Computed values

1. Zn₂AsBr [R3m, No. 160], +0.75% uniaxial deformation along [112̄0]: LDA lattice constant a 4.044 Å, lattice constant c 19.84 Å, density 5.033 g/cm³, mean distance to the nearest neighbour 2.395 Å, shortest distance from Zn to its first shell of neighbours 2.311 Å, longest distance from Zn to its first shell of neighbours 2.347 Å
2. BaCaYBiO₆ [F4̄3m, No. 216]: PBE volume 15.9 Å³/atom
3. dhcp Al: rSCAN volume 16.0 Å³/atom [experiment: Al (Fm-3m): volume 16.41 Å³/atom (diffraction)]
4. NbW₂MoSe₈ [Pmm2, No. 25], -1.2% uniaxial deformation along [001]: MS2 (remark: doubtful: the average over energy may be far from the value at the Fermi level itself, and can even change the other way) density of states within about 0.4 eV of the Fermi level 0.260 states/eV per atom
5. Hg₄Cr₂As₃I₃ [Pm, No. 6]: PET-OMat-S (machine-learned potential) volume 33.2 Å³/atom
6. BiSbTe3, sheet, -3% biaxial strain in its plane: PBEsol+D3 (remark: doubtful) electron affinity 3.79 eV
7. Rb₂PdAgF₆ [Fm3̄m, No. 225], in the unit cell of K₂PdAgF₆: PBEsol mean distance to the nearest neighbour 2.266 Å, mean distance from the Rb site to its 12 nearest neighbours 3.033 Å
8. TaW₃Se₅Te₃ [Pm, No. 6]: PBE+D3(BJ) volume 21.8 Å³/atom